Simulation summary

Within LDA, rock-salt PbSe in Fm-3m (at 2 GPa) is found to have a cell volume per atom of 26.6 Å^3/atom. When PbSe (Fm-3m) at ambient pressure is measured, the volume is 28.45 Å³/atom (120 K, diffraction).
Rb3Cl2I in P-6m2 was studied in LDA, where its static k value equals 5.1.
tetragonal Cs2RbSe8Ta in I-42m was studied in LDA, where its minimum optical phonon frequency ω_min at the Γ point (imaginary modes negative) equals 12.27 1/cm.
Within r2SCAN, trigonal F8NaNi2Rb3 in P-3m1 is found to have a magnetic moment of 0.29 Bohr magnetons per atom.